compound & space group & case & theory & remark & cell volume per atom [A^3/atom] & expt. \\
\hline
LiNbO3-type TaLiO$_3$ & - & at p = 5 GPa & GGA-PBEsol & - & 10.1 & TaLiO3 (R3c) at ambient pressure: volume = 10.57 Å³/atom (293 K, diffraction) \\
cubic IrAsSe & #198 & - & GGA-PBEsol & - & 17.5 & - \\
rhombohedral Li$_2$CsAs & #166 & - & r²SCAN & - & 27.3 & - \\
γ-Mg$_2$SiO$_4$ & - & - & optPBE-vdW & - & 9.6 & volume = 9.36 Å³/atom (diffraction) \\
In2Ga3AsP4 & Imm2 & - & GGA-PBEsol & - & 22.6 & - \\
orthorhombic ordered CdS$_{0.75}$Se$_{0.25}$ & #25 & - & GGA-PBEsol & - & 25.5 & - \\
tetragonal BiBa$_4$Te$_2$Br & #139 & - & optB88-vdW & - & 42.8 & - \\
cubic InIrFeHf & #216 & +1.2% isotropic strain within the (110) plane & PET-MAD-S 1.6 (machine-learned potential) & - & 16.1 & - \\
tetragonal AgBaSb & #109 & - & r²SCAN & - & 32.1 & AgBaSb (P63/mmc): volume = 30.99 Å³/atom (diffraction) \\
cubic PdMgTe & #216 & - & DFT-LDA & - & 20.4 & - \\
rhombohedral LiF$_3$ & #166 & - & HSE & doubtful: two programs disagree under PBEsol & 11.4 & - \\
rhombohedral ZnSe & #160 & - & DFT-LDA & - & 21.8 & ZnSe (F-43m): volume = 22.55 Å³/atom (diffraction) \\
hexagonal ZnMg$_5$O$_6$ & #187 & at p = 8 GPa & GGA-PBEsol & - & 10.5 & - \\
orthorhombic BiAg$_6$Sb & #25 & - & DFT-LDA & - & 18.9 & - \\
K2AgOI & P4/mmm & - & r²SCAN & - & 26.5 & - \\
Y3AlN & Pm-3m & - & DFT-LDA & - & 20.5 & - \\
rhombohedral AuPt & #166 & - & HSE & - & 16.2 & - \\
BaSe & R3m & - & GGA-PBEsol & - & 35.1 & BaSe (Fm-3m): volume = 35.94 Å³/atom (diffraction) \\
tetragonal Au$_2$BeGeO$_4$ & #82 & - & HISS+SOC & - & 11.8 & - \\
cubic FeLuSr$_2$O$_6$ & #225 & - & r²SCAN & not the ground state & 12.6 & - \\
rhombohedral PtCoF$_6$ & #148 & +1.6% isotropic strain within the (10$\bar{1}$0) plane & GGA-PBEsol & - & 12.6 & unstrained PtCoF6 (R-3): volume = 12.46 Å³/atom (diffraction) \\
triclinic ZnAu$_4$Hf & #2 & - & PET-OMat-S (machine-learned potential) & - & 17.9 & - \\
monoclinic ordered Hg$_{0.5}$Zn$_{0.5}$Se$_{0.5}$S$_{0.5}$ & #9 & - & r²SCAN & - & 24.1 & - \\
AgAu5In & Cm & - & GGA-PBEsol & - & 17.5 & - \\